With PBEsol, we obtain for a (0 0 1) slab of monoclinic BaSeS3 (P2_1/m) (film thickness 13.6 Å) a ⟨d_NN⟩ of 2.403 Å, a film thickness (nucleus to nucleus) of 11.81 Å and a minimum atomic pair distance r_min of 2.178 Å.

Calculations on a neutral sulfur antisite on the selenium site in monoclinic PdSeS (P2_1/c) (24 atoms/cell) with rev-vdW-DF2 yield a mean radial displacement of the defect's first coordination shell (positive outward) of -0.046 Å and a largest displacement magnitude among host-lattice atoms of 0.061 Å.

Calculations on a (0 1 0) slab of MnP-type NiGe (film thickness 3.5 Å) with LDA yield a surface energy σ of 1.64 J m⁻².

With PBEsol, we obtain for trigonal In3NAsSb (P3m1) a N(E) within ~0.2 eV of E_F of 0.197 states/eV per atom.

Calculations on O substituting for N (site 4 of 4) in ScAl5N6 (R3) (1 in 12) with PBE (remark: doubtful: the moment doesn't fit the electron count, so bands are partly filled on this k-mesh) yield a net spin magnetization integrated over the cell of 0.875 Bohr magnetons and a largest local spin magnetic moment μ_spin of 0.109 Bohr magnetons.

In experiments on GeS (orthorhombic (GeS-type, Pnma)), the ionisation energy is 5.7 eV (photoemission). Calculations on a sheet of orthorhombic GeS (Pnma) (4 layers) with optB88-vdW yield an ionisation energy of 4.93 eV.

Calculations on monoclinic tin telluride Sn3Te2 (P2_1/m) with PBE yield a heat of formation of -0.09 eV atom⁻¹.

With PBEsol, we obtain for P substituting for C (site 6 of 8) in HfSiC2 (P1) (1 in 16) a cell parameter a of 3.309 Å, a cell length b of 5.852 Å, a c-axis lattice parameter of 10.90 Å, an average distance from the dopant site to its 4 nearest neighbors of 2.395 Å and a per-atom volume change ΔV/V_0 of 0.028 %.

Calculations on monoclinic Co8IrAg2Cu intermetallic (Pm) with PBE (remark: doubtful: it includes the strain energy of another functional's geometry) yield a heat of formation of 0.23 eV atom⁻¹.

When NaNbO3 (R3c) is measured, a = 5.481, c = 13.685 Å (12 K, neutron powder diffraction). When NaNbO3 (natroniobite) is measured, the density is 4.4 g/cm³ (natural mineral). Calculations on rhombohedral sodium niobium oxide NaNbO3 (R3c) with PBEsol yield a cell parameter a of 5.489 Å, a c-axis lattice parameter of 13.70 Å, a density of 4.568 g/cc, a ⟨d_NN⟩ of 1.998 Å and a minimum atomic pair distance r_min of 1.895 Å.

With PBEsol, we obtain for a neutral silicon vacancy (5-fold site) in tetragonal barium platinum silicide BaPtSi3 (I4mm) (vs. pure elements, 25 atoms/cell) an energy of formation of 1.57 eV.

Calculations on a neutral scandium vacancy (site 2 of 2) in rhombohedral yttrium scandium aluminum nitride Y2ScAlN4 (R3m) (48 atoms/cell) with PBE yield a mean radial displacement of the defect's first coordination shell (positive outward) of 0.181 Å and a largest displacement magnitude among host-lattice atoms of 0.217 Å.

Calculations on a (0 1 0) slab of orthorhombic calcium germanide Ca2Ge (Pnma) (film thickness 9.6 Å) with HSE06 yield an ionisation energy of 2.96 eV.

Calculations on a neutral germanium antisite on the lead site in cubic lead germanide PbGe (F-43m) (32 atoms/cell) with PBE yield a N(E) within ~0.4 eV of E_F of 0.216 states/eV per atom.

With PET-OMAD-S+D3(BJ) (machine-learned potential), we obtain for a sheet of AlBP2 an average in-plane Young's modulus Y_2D of 79.79 N/m.

Calculations on thortveitite-type Y2Si2O7 with PBE yield an Y–neighbour distance averaged over the 6 closest atoms of 2.284 Å.